Q: What does HSE06@PBE give for a (100)-oriented Mg2HgSeTe2 surface (Imm2) (t_film = 4.5 Å)?
A: The computed E_g is 2.6 eV.

Q: What does PET-OMAD-S (machine-learned potential) give for L12 MgAg3 (Pm-3m)?
A: The volume is 17 Å³ per atom.
In the lab, it shows a volume of 17.34 Å³/atom (diffraction).